Simulation summary

Within WC, W is found to have a density of states N(E) averaged over approximately EF ± 0.2 eV of 0.467 states/eV per atom, an avg. Fermi velocity vF of 8.257 10⁵ m/s, a direction-averaged ωp of 7.842 eV and a product of resistivity and electron mean free path, averaged over directions of 7.821 10⁻¹⁶ Ω m². In experiments on it, the plasma energy is 6.41 eV (Drude fit by eye to infrared optical constants). In experiments on W (Im-3m), the product of resistivity and mean free path is 10.1 10⁻¹⁶ Ω m² (film, by Fuchs' model, Fuchs-Sondheimer fit of resistivity against thickness).